Calculated properties

formula & space group & case & theory & remark & result & experimental value \\
\hline
TaP & P6_3/mmc & at 2.5 GPa & MACE-MPA-0 (machine-learned potential) & without LO-TO splitting & top optical phonon 390 cm⁻¹ & TaP (I41md) at ambient pressure: highest zone-centre phonon 411 cm⁻¹ (single crystal, Raman at room temperature) \\
HfSSe & P3m1 & - & rev-vdW-DF2 & - & shear modulus (Hill average) 25.95 GPa; Young's modulus (Hill average) 62.90 GPa; elastic constant C11 130.2 GPa; elastic constant C12 25.49 GPa; elastic constant C13 8.56 GPa & - \\